Calculated properties

With r2SCAN, we obtain for N2O2WZr in P21, monoclinic a volume of 11 Å³/atom.
Calculations on Ca3CoO6Zn in Cc, monoclinic with r²SCAN+U yield a volume of 12 Å³/atom.
With r²SCAN+rVV10, we obtain for GaNiTe2 in P-3m1, trigonal a volume of 24 Å³/atom.
With r²SCAN+U, we obtain for GaO3Ti in P-31m, trigonal (spin-paired calculation) a volume of 13 Å³/atom.
With r²SCAN+rVV10, we obtain for RhSbSn in Cmce, orthorhombic (spin-paired calculation) a volume of 21 Å³/atom.
With HSEsol, we obtain for F6HgS2Si in P-1, triclinic a volume of 15 Å³/atom.
Calculations on GeSc2Se5 in C2/c, monoclinic with r²SCAN+rVV10 yield a volume of 24 Å³/atom.
In experiments on CaSiO3 (P-1), the volume is 12.18 Å³/atom (diffraction). Calculations on tetragonal calcium metasilicate perovskite in I4/mcm, tetragonal with r2SCAN yield a volume of 9 Å³/atom.
With r2SCAN, we obtain for ditungsten trinitride in P-62m, hexagonal a volume of 11 Å³/atom.
With r²SCAN+U, we obtain for Cr2NiO6Zr in P2/c, monoclinic a volume of 10 Å³/atom.
With r²SCAN+rVV10, we obtain for Sn5Te4 in P4/nmm a volume of 31 Å³/atom.
With r2SCAN, we obtain for Fe3H2N3 in Cmcm, orthorhombic a volume of 10 Å³/atom.
With r²SCAN+rVV10, we obtain for NiSe4 in P21/c, monoclinic a volume of 20 Å³/atom.
Calculations on B4C3Re2W3 in P3m1, trigonal with r2SCAN yield a volume of 10 Å³/atom.
Calculations on O21Sr7Ta4V2 in P1, triclinic with r2SCAN yield a volume of 13 Å³/atom.
With r2SCAN, we obtain for B2MoO6 in C2, monoclinic a volume of 11 Å³/atom.